DFT results

BaCuB2O5 (C2) was studied in B3LYP, where its electronic permittivity equals 2.93. Zr2Co (I4/mcm) was studied in HSEsol (remark: in its own antiferromagnetic order), where its net moment equals 0.00 μB per atom. spessartine (Al2Mn3Si3O12) was studied in revPBE, where its bulk modulus equals 149 GPa. Measurements on it find a bulk modulus of 171.8 GPa (garnet, 298 K, adiabatic, Hill average from single-crystal constants, resonance). Within HSE06+D3, Ga2Ru (Fddd) is found to have a volume of 13.4 Å³ per atom. Within rVV10, brucite magnesium hydroxide (P-3m1) is found to have an elastic constant C33 of 70.1 GPa, an elastic constant C44 of 26.2 GPa and an elastic constant C66 of 56.3 GPa. As measured, Mg(OH)2 (P-3m1) has a C33 of 46.3 GPa (brucite, trigonal, single crystal, 300 K, Brillouin scattering) and a C44 of 21.7 GPa (brucite, trigonal, single crystal, 300 K, Brillouin scattering). Within revTPSS, rock-salt LaSe (Fm-3m) is found to have an energy of formation of -2.10 eV per atom. As measured, LaSe (Fm-3m) has a formation enthalpy of -398.5 kJ/mol (298 K). Within HSEsol, B1 potassium fluoride is found to have an energy of formation of -2.81 eV per atom. In experiments on it, the formation enthalpy is -567 kJ/mol (298.15 K, National Bureau of Standards evaluated thermochemical data). Ga4Mn (Im-3m) was studied in optB88-vdW, where its spin moment of Mn equals 1.20 μB. In the lab, it shows an ordered moment of 0.8 μB (cubic PtHg4 type, for Mn, 1.5 K, neutron powder diffraction). bismoclite (bismuth chloride oxide) (geometry: r2SCAN-rVV10) was studied in CAM-B3LYP, where its calculated band gap equals 6.38 eV. In the lab, it shows a band gap of 3.44 eV. 3R-cuprous ferrite was studied in LAK, where its energy of formation equals -1.39 eV per atom. As measured, it has a formation enthalpy of -122.5 kcal/mol, or -1.328 eV/atom (298 K). Within optB86b-vdW, CsCl-type CuSc is found to have a lattice constant a of 3.228 Å. When it is measured, a = 3.256 Å (CsCl type, 298 K). Nb3CuO8 (P21/c) was studied in PBE+D3, where its calculated least direct gap equals 0.88 eV. Experiment gives it a smallest direct gap of 1.45 eV (powder, optical absorption edge).